First-principles data

GW (G0W0 from PBE) run on AlBN2 (P3m1), +2.4% biaxial strain in the (10-10) plane finished: theoretical smallest direct gap = 5.927 eV
HSE06@PBE run on Rb2PtC2 (P-3m1), on the lattice of Cs2PtC2 finished: theoretical smallest direct gap = 1.689 eV
rev-vdW-DF2 run on Cu2O (Pn-3m), -1.5% biaxial strain in the (001) plane finished: theoretical smallest direct gap = 0.413 eV; vs experiment: unstrained Cu2O (cubic cuprite, Pn-3m): band gap 2.17 eV (4 K, optical spectroscopy)
GW (G0W0 from PBE) run on NaNCS (R3m) finished: theoretical smallest direct gap = 6.761 eV
LDA (VWN) run on K2NaRhF6 (Fm-3m) finished: theoretical smallest direct gap = 1.834 eV
PW91 run on tetragonal LiBO2, +0.75% biaxial strain in the (001) plane finished: theoretical smallest direct gap = 7.528 eV; vs experiment: unstrained LiBO2 (P21/c): optical gap 7.56 eV (vacuum-UV transmission cutoff)
PBE0 run on YSc2GaN4 (Cmmm), on the lattice of YSc2InN4 finished: theoretical smallest direct gap = 2.317 eV
DFT (r2SCAN) run on CaMg2Bi2 (P-3m1) finished: theoretical smallest direct gap = 1.140 eV